DFT results

| compound | space group | case | experimental value | method | result |
|---|---|---|---|---|---|
| Pb$_{2}$MnO$_{4}$ | No. 114 | - | - | r2SCAN+U | μ$_{spin}$(Mn) 2.61 Bohr magnetons |
| NiAs-type MnAs | - | - | ordered moment = 3.3 μB (for Mn, at 4 K, by neutron diffraction), ordered moment = 0.23 μB (NiAs type, for As, antiparallel to Mn moment, ferromagnetic state, neutron diffraction) | rVV10 | μ$_{spin}$(Mn) 2.85 Bohr magnetons; μ$_{spin}$(As) 0.10 Bohr magnetons |
| AlB2-type MnB2 | P6/mmm | - | ordered moment = 2.6 μB (powder, for Mn, neutron diffraction) | r²SCAN | μ$_{spin}$(Mn) 2.92 Bohr magnetons |
| rhodochrosite (MnCO₃) | - | - | ordered moment = 5 μB (calcite, for Mn) | BLYP | μ$_{spin}$(Mn) 4.23 Bohr magnetons |
| MnIrSn | No. 216 | - | - | HSE06+D3 | μ$_{spin}$(Mn) 4.14 Bohr magnetons |
| Na2MnGe2Se6 | I4/mcm | - | - | PBE+U | μ$_{spin}$(Mn) 4.46 Bohr magnetons |
| Heusler Ru2MnSi | Fm-3m | - | - | BLYP | μ$_{spin}$(Mn) 2.99 Bohr magnetons |
| Cs$_{2}$KMnF$_{6}$ | No. 225 | - | - | B3LYP | μ$_{spin}$(Mn) 3.29 Bohr magnetons |
| Mn$_{15}$Si$_{26}$ | No. 122 | - | - | B3LYP | μ$_{spin}$(Mn) 2.77 Bohr magnetons |
| K$_{2}$Mn(SO$_{4}$)$_{2}$·2H$_{2}$O | No. 2 | DFT+U geometry obtained with the r2SCAN functional | - | r2SCAN with its own U and V | μ$_{spin}$(Mn) 4.33 Bohr magnetons |
| CsMnBr$_{3}$ | No. 194 | - | ordered moment = 3.5 μB (CsNiCl3 type, for Mn, 4.5 K) | HSEsol | μ$_{spin}$(Mn) 4.51 Bohr magnetons |
| spessartine (Mn$_{3}$Al$_{2}$Si$_{3}$O$_{12}$) | - | - | - | LDA | μ$_{spin}$(Mn) 4.17 Bohr magnetons |
| spinel MnCr$_{2}$S$_{4}$ | No. 227 | - | ordered moment = 4.7 μB (for Mn, at 4.2 K, by neutron diffraction), ordered moment = 3 μB (powder, for Cr, 4.2 K, neutron diffraction) | revPBE | μ$_{spin}$(Mn) 4.02 Bohr magnetons; μ$_{spin}$(Cr) 2.74 Bohr magnetons |
| hausmannite (Mn$_{3}$O$_{4}$) | - | - | ordered moment = 3.17 μB (hausmannite, for Mn, 29 K, octahedral B' site) | PBE0 | μ$_{spin}$(Mn) 4.05 Bohr magnetons |
| rock-salt MnO | Fm-3m | - | ordered moment = 4.79 μB (for Mn) | SCAN | μ$_{spin}$(Mn) 4.17 Bohr magnetons |
| MnPd | No. 221 | - | MnPd (CuAuI type, P4/mmm): ordered moment = 4.4 μB (for Mn, 298 K, neutron diffraction) | OFR2 | μ$_{spin}$(Mn) 3.83 Bohr magnetons |